DFT results

CaTi2GeO6 (space group Fm-3m), on the lattice of CaTi2SnO6; LDA; calculated energy gap 1.80 eV
CdVN2 (space group R-3m); MACE-MPA-0 (machine-learned potential); elastic stiffness coefficient c44 24.86 GPa; isotropic Poisson ratio (VRH) 0.380; polycrystalline longitudinal elastic wave velocity vl 5.698 km s⁻¹; aggregate shear-wave velocity VS 2.511 km s⁻¹; θD from elastic constants 379.5 K
TaAs (space group I41md); r²SCAN; atomic volume 17.4 Å³ per atom
La2FeVS6 (space group Fm-3m); MACE-MPA-0 (machine-learned potential) (remark: without LO-TO splitting); highest-frequency Γ mode without LO–TO splitting 288 cm⁻¹
ordered Cd0.25Hg0.25Zn0.5Se (space group P3m1), +1% biaxial strain in the (0001) plane; PBEsol; E(ε) − E(0) 1.280 meV atom⁻¹; mean in-plane stress σ∥ (positive = tensile) 0.908 GPa
Sr2GeCrO6 (space group P-3m1); PBEsol (remark: without LO-TO splitting); highest-frequency Γ mode without LO–TO splitting 666 cm⁻¹
CrB-type CaSi (space group Cmcm); r²SCAN; atomic volume 23.8 Å³ per atom [lab value: volume = 24.22 Å³/atom (diffraction)]
CoIr2NiSi4 (space group Pm), at 8 GPa; PBE; atomic volume 12.9 Å³ per atom
Pb4SSeTe2 (space group Pmm2), -0.8% biaxial strain in the (001) plane; r²SCAN; calculated Eg (direct) 0.690 eV
HfZrGe2O8 (space group P2); r²SCAN; minimum first-shell distance around Hf 2.016 Å; distance from hafnium to the furthest atom in its first coordination sphere 2.158 Å
Cs2LiLuCl6 (space group R-3m); r²SCAN; atomic volume 28.8 Å³ per atom
ordered Si0.5Ge0.125Sn0.375 (space group R3m), +0.8% biaxial strain in the (0001) plane; GFN1-xTB (tight binding); atomic volume 26.3 Å³ per atom
Ga2AlP3 (space group I-4m2), -2.4% biaxial strain in the (001) plane; PBE; lowest zone-centre optic mode frequency (negative when imaginary) 94.89 cm⁻¹
KBiHf2O6 (space group I-42m); PBEsol; lowest zone-centre optic mode frequency (negative when imaginary) -147.1 cm⁻¹; average electronic part of the relative permittivity 5.868; mean long-wavelength refractive index 2.422; birefringence (ne − no) 0.021
monoclinic Nb6C5 (space group C2/m), -1.2% uniaxial strain along [100]; revPBE; average DOS within approximately ±0.4 eV of the Fermi level 0.354 states/eV per atom
Fe2PtPd (space group P4/mmm), -3% biaxial strain in the (100) plane; PBEsol; total magnetic moment per atom 1.63 μ_B/atom